DFT results

* TaFeTe2 (P3m1), spins 120° spiral: rVV10 mean atomic volume 24.9 Å^3/atom
* AgCuHgHfS4 (I-4): PET-OMAD-S (machine-learned potential) mean atomic volume 22.0 Å^3/atom
* Cs$_2$NaSbBr$_6$ (Fm-3m): GGA-PBEsol mean atomic volume 35.8 Å^3/atom
* white tin (tin), +2.4% uniaxial strain parallel to [001]: PET-OMat-S (machine-learned potential) mean atomic volume 29.0 Å^3/atom [lab value: unstrained Sn (I41/amd): volume 27.06 Å³/atom (298 K, diffraction)]
* Rb3TaTe4 (I-43m): HSE mean atomic volume 44.3 Å^3/atom
* wurtzite-derived Zn$_2$PN$_3$, -1% equibiaxial strain in (001): HSE mean atomic volume 10.3 Å^3/atom
* Mg$_3$Hg$_2$SeTe$_4$ (R3m): HSE mean atomic volume 32.9 Å^3/atom
* NbW$_4$CrN$_6$ (P-6m2), (10-10)-layered antiferromagnetic order: r²SCAN mean atomic volume 10.3 Å^3/atom
* Ga$_3$NAs$_2$ (I-4m2), -0.8% equibiaxial strain in (001): r²SCAN mean atomic volume 18.3 Å^3/atom
* TaMoCo$_6$ (P-6m2): MACE-MPA-0 (machine-learned potential) mean atomic volume 11.9 Å^3/atom
* bismuth iridate pyrochlore: r2SCAN-L mean atomic volume 12.8 Å^3/atom
* Ti$_2$Rh (I4/mmm), +1.5% uniaxial strain parallel to [001]: HSE mean atomic volume 15.2 Å^3/atom
* C2H6Hg (P21/c): r2SCAN+D3(BJ)-ATM+SOC mean atomic volume 10.8 Å^3/atom
* Ru$_3$Pt$_2$NiAl$_2$ (P4/mmm): GGA-PBEsol mean atomic volume 13.3 Å^3/atom
* Fe3TlGe2 (P6/mmm): r²SCAN (remark: not the ground state; doubtful) mean atomic volume 16.0 Å^3/atom
* PbTi$_2$GeO$_6$ (Fm-3m), under an applied pressure of 8 GPa: GGA-PBEsol mean atomic volume 11.3 Å^3/atom